With PBE+U, we obtain for GdCoB4 (Pbam) a formation energy of -0.53 eV/atom.

Calculations on MgBeO2 (P3m1) (under uniaxial strain of +1% in the [1-100] direction) with DFT (PBEsol) yield a mean transverse strain ε_trans of -0.322 %.

Calculations on Ba2ZrPbO6 (P4/mmm) (+1.5% biaxial strain in the (001) plane) with PET-OMAD-S+D3(BJ) (machine-learned potential) yield an E_strained − E_unstrained of 6.145 meV/atom and an average in-plane normal stress (+ tensile, − compressive) of 4.277 GPa.

Calculations on Ta3Nb2N5 (Amm2) (-0.5% biaxial strain parallel to (001)) with DFT (r2SCAN) yield a lattice parameter a of 2.867 angstrom, a lattice constant b of 2.928 angstrom, a c-axis length of 25.57 angstrom, a density ρ of 12.36 g/cm3, a mean NN distance of 2.213 angstrom and a minimum first-shell distance around Nb of 2.226 angstrom.

With PET-OMat-S (machine-learned potential), we obtain for Co5Cu (P-62m) (+3.6% uniaxial strain along [1-100]) a V/N of 11.1 Å³ per atom.

Calculations on a 2D form of Sc2PCl2I (in-plane εxx = εyy = -3%) with DFT (PBEsol) yield a VBM depth below vacuum of 4.46 eV.

With PET-OMat-S (machine-learned potential), we obtain for InScN2 (P3m1) (in the InAlN2 lattice) a Voigt–Reuss–Hill shear modulus of 31.66 GPa, a Hill Young's modulus EH of 90.79 GPa, an elastic stiffness constant C11 of 294.1 GPa, an elastic stiffness constant C12 of 213.7 GPa, an elastic stiffness constant C13 of 193.9 GPa and an elastic stiffness constant C33 of 278.0 GPa.

Calculations on CsInMo2O8 (P-3m1) with DFT (r2SCAN) (remark: doubtful: it includes the strain energy of another functional's geometry) yield a formation energy of -2.20 eV/atom.

With PBE0@PBE, we obtain for Mg3B2O6 (Pnnm) a calculated min. direct gap of 8.382 eV.

With r2SCAN+D3(BJ), we obtain for CuAu-ordered Ga2PAs a Voigt–Reuss–Hill shear modulus of 53.19 GPa, a Hill Young's modulus EH of 130.7 GPa, an elastic stiffness constant C11 of 168.4 GPa, an elastic stiffness constant C12 of 28.70 GPa and an elastic stiffness constant C13 of 55.34 GPa.

With vdW-DF-C09, we obtain for 3R-WS2 (R3m) a V/N of 17.4 Å³ per atom. When it is measured, the volume is 17.74 Å³/atom (diffraction).

With DFT-LDA, we obtain for MnCoAgSn (F-43m) (under uniaxial strain of +0.8% in the [111] direction) a N(E) within ~0.2 eV of EF of 0.811 states/eV per atom, a ⟨vF⟩ of 3.483 10⁵ m/s, a spin polarization ratio near the Fermi energy of -29.66 %, a largest local magnetic moment (spin contribution) of 3.266 μ_B, an E_strained − E_unstrained of 0.335 meV/atom and a uniaxial stress (tension positive) of 0.871 GPa.

Calculations on Ga2SeS (P-6m2) (-0.5% biaxial strain parallel to (0001)) with PBE+D3(BJ) yield a V/N of 22.7 Å³ per atom.

With DFT (PBEsol), we obtain for HfTi2NbN4 (P4mm) a formation energy of -1.76 eV/atom.

With DFT (PBE), we obtain for RuNiSi4 (P4/mmm) a V/N of 14.3 Å³ per atom.

With DFT (r2SCAN), we obtain for CeRu2Si2 (I4/mmm) (-1% biaxial strain parallel to (001)) a lowest zone-center optical phonon frequency (negative if imaginary) of 118.7 cm⁻¹.

Calculations on orthorhombic SiSe2 (Ibam) (-1.5% biaxial strain in the (100) plane) with HSE06@PBE yield a calculated min. direct gap of 2.763 eV.

With DFT (PBE), we obtain for Mg4SnN4 (P-43m) a formation energy of -0.15 eV/atom.

With DFT (PBEsol), we obtain for Fe2OS (R-3m) (in the Co2OS lattice) a ⟨vF⟩ of 1.568 10⁵ m/s and a largest local magnetic moment (spin contribution) of 2.942 μ_B.

With optB88-vdW, we obtain for alpha-PbO (P4/nmm) an elastic stiffness constant C13 of 17.37 GPa, an elastic stiffness constant C33 of 20.84 GPa, an elastic stiffness constant C44 of 14.46 GPa and a Voigt-Reuss-Hill Poisson ratio ν_VRH of 0.338.

With DFT (PBEsol), we obtain for Sc4N3F3 (C2) (under uniaxial strain of +1% in the [100] direction) a distance from N to its farthest first-shell neighbor of 2.266 angstrom and a mean transverse strain ε_trans of -0.478 %.

Calculations on K2RhF6 (P-3m1) with DFT (r2SCAN) yield a density ρ of 3.757 g/cm3, a mean NN distance of 2.116 angstrom, a lattice parameter a of 5.716 angstrom, a c-axis length of 4.610 angstrom and a ⟨d⟩ from the Rh site to its 6 NNs of 1.919 angstrom. In experiments on it, a = 5.74, c = 4.65 Å.

Calculations on SnGeSi10 (Cm) (-1.2% biaxial strain parallel to (001)) with GFN1-xTB (tight binding) yield a V/N of 22.5 Å³ per atom.

Calculations on a 2D form of CoMoS2Se2 (uniaxial strain εyy = -3%, y in-plane and ⊥ shortest lattice vector) with DFT (PBE) yield a magnetic moment per atom of 0.16 μ_B/atom.

Calculations on Si8C7Ge (P3m1) (under 1 GPa) with rev-vdW-DF2 yield a V/N of 11.8 Å³ per atom.

Calculations on Ga2AlP2As (I-4m2) with DFT (PBE) yield a V/N of 22.0 Å³ per atom.

Calculations on HfZrC2 (R-3m) with DFT (PBEsol) yield a N(E) within ~0.2 eV of EF of 0.148 states/eV per atom.

With DFT-LDA, we obtain for SrZrC2I2 (Cm) (+2.4% biaxial strain parallel to (001)) a calculated bandgap of 0.00 eV.

With DFT (PBEsol), we obtain for fluorite-type nickel disilicide (remark: without LO-TO splitting) a highest optical phonon frequency at Γ of 330 cm⁻¹.

With DFT (PBEsol), we obtain for Zn4SSe3 (Cm) (Cm atomic arrangement with 46% mixed pairs) (remark: doubtful: it relaxed to a cell whose proportions differ from the given one's by over 8%) a calculated bandgap of 1.39 eV.

With DFT (PBEsol), we obtain for a 2D form of SnBiSbSe4 a mean NN distance of 2.870 angstrom, a thickness between the outermost atoms of 10.39 angstrom, a lattice parameter a of 4.091 angstrom and a Se-site bond distance averaged over the first neighbor shell of 2.932 angstrom.

With DFT (PBE), we obtain for Ta2AsP (Imm2) (remark: doubtful: the k-mesh, or the interpolation on it, may be too coarse) a N(E) within ~0.2 eV of EF of 0.128 states/eV per atom.